DFT results

With PBEsol, we obtain for AsLa8P3Sb4 (space group #139) a K0 of 65 GPa.

Experimentally, MoO3 (Pnma) has a volume of 12.68 Å³/atom (diffraction). With PBEsol, we obtain for MoO3 (space group #113) a volume per atom of 14.0 Å3/atom.

Experimentally, KS (P-62m) has a = 8.49, c = 5.84 Å (Na2O2 type, X-ray diffraction) and a density of 1.89 g/cm³ (Na2O2 type, sample heated to 320 C under N2). With r²SCAN, we obtain for KS (space group #189) a cell length a of 8.510 Å, a cell length c of 5.839 Å, a density ρ of 1.936 g/cm³, a mean NN distance of 2.655 Å and a min. NN distance for K of 3.141 Å.

Calculations on YRu2GeC (space group Cmcm) with r²SCAN (remark: doubtful: it includes the strain energy of another functional's geometry) yield a formation enthalpy of -0.59 eV atom⁻¹.

Calculations on Ag3Rh5 (space group #25) with r²SCAN yield a density of electronic states g(E) within roughly 0.2 eV on either side of the Fermi level of 1.339 states/eV per atom.

With r²SCAN, we obtain for BaNb2O6 (space group #51) a CBM effective mass of 0.65 m_0.

Calculations on Ge5Se7 (space group #12) with r²SCAN yield a cell length a of 12.88 Å, a unit-cell parameter b of 3.722 Å, a cell length c of 12.43 Å, a density ρ of 5.208 g/cm³, a mean NN distance of 2.556 Å and a ∠(a, c) of the conventional cell of 101.4 °.

Calculations on FeLa2ScSe6 (space group #225) (under an applied pressure of 3 GPa) with PBEsol yield a magnetic moment of 0.09 Bohr magnetons per atom.

With r²SCAN, we obtain for O8Sb2Sr3 (space group #166) (+1% biaxial strain parallel to (0001)) (remark: doubtful) a harmonic mean of the directional hole effective masses of 3.057 m_0.

Calculations on HfSSe (space group P63mc) (-0.75% uniaxial strain along [1-100]) with HSE06 yield a theoretical band gap Eg of 1.54 eV.

Calculations on C4H10Cl2N10Zn (space group #15) (+3.6% biaxial strain parallel to (001)) with rVV10 yield a theoretical band gap Eg of 4.11 eV.

With PET-OMat-S (machine-learned potential), we obtain for Cu4LaSn2 (space group #140) a Hill-averaged shear modulus GH of 38.25 GPa, a Young's modulus E in the Hill approximation of 99.96 GPa, an elastic stiffness coefficient c11 of 150.0 GPa, an elastic stiffness coefficient c12 of 35.62 GPa, an elastic stiffness coefficient c13 of 56.30 GPa and an elastic stiffness coefficient c33 of 190.0 GPa.

With WC, we obtain for F8NbTl (space group #38) (remark: doubtful: it includes the strain energy of another functional's geometry) a formation enthalpy of -2.53 eV atom⁻¹.

In the lab, HgSe (F-43m) at ambient pressure shows a band gap of 0.0 eV (zero-gap material). Calculations on cinnabar-type HgSe (under an applied pressure of 1 GPa) with rev-vdW-DF2 yield a theoretical band gap Eg of 0.54 eV.

With PET-OMAD-S (machine-learned potential), we obtain for BiO2Y2 (space group #139) (under an applied pressure of 5 GPa) a volume per atom of 18.5 Å3/atom.

With HSE06, we obtain for Br2Cl4TeTl2 (space group #139) (in the Cs2TeCl4Br2 lattice) a theoretical band gap Eg of 3.08 eV.